First-principles data

## C2GeSi in R3m
PET-OMat-S (machine-learned potential) results
cell volume per atom: 11.3 Å3/atom

## face-centered cubic Au
DFT-PBE results
cell volume per atom: 17.9 Å3/atom
experimental value: volume 16.88 Å³/atom (293 K, diffraction)

## Sn3C in Pmn2_1
DFT-PBEsol results
cell volume per atom: 23.8 Å3/atom

## LuLaCO in R3m
DFT-r2SCAN results
cell volume per atom: 16.5 Å3/atom